Calculated properties

GGA-PBEsol predicts that VMn₂ in P3̄m1 has an energy of formation of 0.08 eV per atom.
GLLB-SC gives ScGaAlN3 in P3m1 (+3.6% shear strain between [1-100] and [11-20]) a mean electron mass of 0.54 electron masses.
rev-vdW-DF2 predicts that 1T-niobium ditelluride in P3̄m1 has a volume of 27.4 Å³ per atom. When NbTe2 (C2/m) is measured, the volume is 26.20 Å³/atom (diffraction).
GW (G0W0 from PBE) gives cubic rubidium selenide (under 4 GPa pressure) a calculated band gap of 3.65 eV.
GGA-PBEsol gives Pb₂ZrNbO₆ in P4/mmm ([110] axis strained uniaxially by -1.5%) a lattice constant a of 4.082 Å, a lattice constant c of 8.195 Å, a density of 8.450 g/cm³, a mean distance to the nearest neighbour of 2.188 Å, a shortest distance from Nb to its first shell of neighbours of 1.991 Å and a longest distance from Nb to its first shell of neighbours of 2.041 Å.
GGA-PBE gives Al₇As₂Sb₅ in R3m a mean electron mass of 0.09 electron masses.
PBE+D3(BJ) gives In₄TeSe₂S in P3m1 a bulk modulus of 26 GPa.
GGA-PBE gives titanium mononitride (TiN) (biaxially strained by +3.6% in the (001) plane, cell otherwise fixed) a density of states within about 0.2 eV of the Fermi level of 0.475 states/eV per atom, a mean Fermi velocity of 6.421 10⁵ m/s, an energy relative to the unstrained cell of 46.68 meV/atom and a mean in-plane stress, positive in tension of 19.78 GPa.
HSE predicts that Pb10S9Se in C2/m has a calculated band gap of 0.90 eV.
GGA-PBEsol predicts that a 2D slab of W₃MoS₈ (+2% in-plane uniaxial strain perpendicular to the shortest lattice vector) has an electron affinity of 4.08 eV.
DFT-LDA gives IrCoSi2 in Pmn21 a density of states within about 0.2 eV of the Fermi level of 0.417 states/eV per atom.
DFT-LDA predicts that monoclinic barium bismuthate in C2/m (sheared by +4.5% between the [010] and [001] axes) has a calculated band gap of 0.00 eV.